First-principles data

According to r2SCAN, LuBiO3 (R3c) has a net magnetization of 0.00 μB/atom. According to r2SCAN, ScRhPt2 (P4/mmm) has a net magnetization of 0.00 μB/atom. At the r2SCAN level, orthorhombic Hf2BiAgO6 (Pmn2_1) shows a V/N of 13.1 Å³ per atom. At the r2SCAN level, O1-cobalt dioxide (P-3m1) shows a mass density of 4.92 g/cm^3 and a cohesive energy of 4.47 eV/atom. In experiments on NaF (Fm-3m), the density is 2.804 g/cm³ (rock salt, X-ray density) and the cohesive energy is 181.9 kcal/mol, or 3.944 eV per atom. According to r2SCAN, rock salt sodium fluoride has a mass density of 2.88 g/cm^3 and a cohesive energy of 3.93 eV/atom. In experiments on GaO(OH) (Pnma), the volume is 8.19 Å³/atom (diffraction). According to optB86b-vdW, β-gallium oxyhydroxide (Pmn2_1) has a V/N of 8.1 Å³ per atom. At the r2SCAN+rVV10 level, monoclinic PdSe6Cl2 (P2_1/c) shows a V/N of 25.9 Å³ per atom. At the PBE level, orthorhombic PtCuKSe3 (Cmcm) shows an enthalpy of formation of -0.47 eV/atom.